First-principles data

| Compound | Symmetry | Case | Method | Result | experiment |
|---|---|---|---|---|---|
| α-SnSe | Pnma | sheet, 1 layer | LDA | ionization potential 4.57 eV | SnSe (orthorhombic (GeS-type, Pnma)): ionisation energy 4.92 eV ((100) face, XPS secondary cut-off) |
| CrLiS2 | C2/m | Ni(Cr) center, site fraction 1/8 | revPBE | net μ_spin per cell 2 Bohr magnetons; maximum local spin moment 2.835 Bohr magnetons | - |
| ordered AlAs0.75P0.25 | P-43m | - | PBEsol | birefringence n_∥ − n_⊥ relative to the optic axis 0.000 | - |
| AlNaSi (100) surface | P4/nmm | film thickness 10.2 Å | AM05 | electronic density of states near the Fermi level (within about 0.2 eV) 0.162 states/eV per atom | - |